- tetragonal Ba2SrRuO6 [I4/m, No. 87], P_O defect (6-fold site), 1 in 24: PBEsol (remark: not the ground state) density of electronic states g(E) within roughly 0.4 eV on either side of the Fermi level 0.423 states/eV per atom, spin polarisation of the electronic states near the Fermi level 51.20 %, total spin moment m_s of the cell 6.616 μ_B, max. atomic spin moment m_s 1.054 μ_B
- tetragonal MgYSc2O [P4/mmm, No. 123], Va_O^× defect, 30-atom cell: r2SCAN mean radial shift ⟨Δr⟩ of the defect's first neighbours (negative if inward) 0.045 Å, largest displacement magnitude among host-lattice atoms 0.081 Å
- Ta5Mo4Pt [P4/mmm]: r2SCAN+SOC density of electronic states g(E) within roughly 0.2 eV on either side of the Fermi level 0.644 states/eV per atom
- (010) monoclinic Cu2SiSe3 surface [Cc, No. 9], 17.4 Å film: PBEsol+U VBM depth below vacuum 5.32 eV
- orthorhombic La2Pt2Si3Ge [Amm2, No. 38]: BEEF-vdW density of electronic states g(E) within roughly 0.4 eV on either side of the Fermi level 0.375 states/eV per atom
- SrPdSb [I41md], (100) surface, 6.7 Å film: LDA (remark: doubtful) density of electronic states g(E) within roughly 0.2 eV on either side of the Fermi level 0.705 states/eV per atom
- rhombohedral Ba2NCl [R-3m, No. 166], O_Cl defect, 14.3% O: r2SCAN computed largest gap near E_F 1.282 eV, computed highest occupied to lowest unoccupied eigenvalue gap 0.000 eV
- (100) tetragonal SmPt2Ge2 surface [P4/nmm, No. 129], 4.3 Å film: PBEsol computed VBM–CBM gap 0.00 eV
- MnFe6Ge [P-6m2]: HSE06 density of electronic states g(E) within roughly 0.4 eV on either side of the Fermi level 0.369 states/eV per atom, spin polarisation of the electronic states near the Fermi level -43.92 %, max. atomic spin moment m_s 4.088 μ_B
- Rh5CoAl4, (110) film, about 8 Å thick, with Cu for the outermost Al: r2SCAN net magnetic moment μ 0.41 μB per atom
- D03 Fe3Ga, Ni_Ga defect, 12.5% Ni: vdW-DF2 density of electronic states g(E) within roughly 0.4 eV on either side of the Fermi level 1.084 states/eV per atom, spin polarisation of the electronic states near the Fermi level -42.89 %, total spin moment m_s of the cell 52.08 μ_B, max. atomic spin moment m_s 2.386 μ_B
- (100) tetragonal BaPtGa surface [P4/nmm, No. 129], 4.6 Å film: HSE06 computed VBM–CBM gap 0.00 eV
- (110) tetragonal La4Ag3Cu surface [P4/mmm, No. 123], 5.2 Å film: LDA density of electronic states g(E) within roughly 0.2 eV on either side of the Fermi level 1.590 states/eV per atom
- ScAlO3 perovskite [Pnma, No. 62]: PBEsol a 5.220 Å, lattice parameter b 7.209 Å, lattice constant c 4.918 Å [experimental value: a = 5.231, b = 7.2, c = 4.936 Å (293 K, diffraction, on the paper's own axes)]
- orthorhombic CaIr2Sn2 [Cmme, No. 67]: rev-vdW-DF2 density of electronic states g(E) within roughly 0.4 eV on either side of the Fermi level 0.482 states/eV per atom
- monoclinic SnPt2S2Se4 [C2/m, No. 12], 2D sheet, 2 layers: HSE06+D3 computed direct band gap 1.943 eV
- W2TiMoS8 [Pmm2], O substituting for S (next to 2 Mo and 1 W), 1 in 32: rVV10 ΔE_sub -1.17 eV
- (0001) rhombohedral Co3Sn4 surface [R-3m, No. 166], 8.8 Å film: LDA (remark: doubtful: it includes the strain energy of another functional's geometry) E_surf 0.86 J m⁻²
- triclinic P8Se11S [P1, No. 1]: PET-OMat-S+D3(BJ) (machine-learned potential) (remark: doubtful: it relaxed to a cell whose proportions differ from the given one's by over 8%) bulk elastic modulus 19 GPa
- MgLa2Zn [Fm-3m]: r2SCAN heat of formation -0.19 eV atom⁻¹
- orthorhombic InGa2P3 [Pmn21, No. 31], Ga_P^× defect (next to 4 Ga), 24-atom cell, from the pure elements: MACE-MPA-0 (machine-learned potential) E_form 1.35 eV
- Sc4AsTe3 [I4/mmm], (100) surface, 5.7 Å film: r2SCAN+SOC density of electronic states g(E) within roughly 0.2 eV on either side of the Fermi level 0.696 states/eV per atom
- cubic Mg3CdS4 [P-43m, No. 215]: PET-OMat-S (machine-learned potential) bulk elastic modulus 54 GPa
- (001) monoclinic In2Sn surface [C2/m, No. 12], 6.5 Å film: r2SCAN computed VBM–CBM gap 0.00 eV
- trigonal Hf2TiSiC4 [P3m1, No. 156], In_Ti defect, 1 in 4: r2SCAN a 3.405 Å, lattice constant c 11.19 Å, average distance from the impurity site to the 4 nearest atoms 2.226 Å, relative change in mean atomic volume 1.678 %
- hP12-WB2 [P63/mmc], Ga substituting for W, 1 in 16: r2SCAN ΔE_sub 3.12 eV
- rhombohedral PbZrO3 [R-3, No. 148]: SevenNet-l3i5 (machine-learned potential) heat of formation -2.42 eV atom⁻¹
- n = 3 Ruddlesden–Popper Sr4Ti3O10, Br_O defect (site 1 of 4), 5% Br: r2SCAN lattice constant c 28.20 Å, average distance from the impurity site to the 2 nearest atoms 2.415 Å, relative change in mean atomic volume 5.578 %
- (100) tetragonal BaPdSn3 surface [I4mm, No. 107], 7.3 Å film: HSE06 density of electronic states g(E) within roughly 0.2 eV on either side of the Fermi level 0.365 states/eV per atom
- (001) orthorhombic SrMg2Pt surface [Cmcm, No. 63], 4.1 Å film: r2SCAN+SOC density of electronic states g(E) within roughly 0.2 eV on either side of the Fermi level 0.454 states/eV per atom
- (110) cubic YScZnIn surface [F-43m, No. 216], 10.0 Å film: PBEsol density of electronic states g(E) within roughly 0.2 eV on either side of the Fermi level 0.967 states/eV per atom
- SnGe4S2Se3 [R3m], (11-20) surface, 5.9 Å film: LDA (remark: doubtful: the cells may differ in a second way, such as a distortion that only some of them made, so their differences needn't come from the stated change) electron affinity 4.41 eV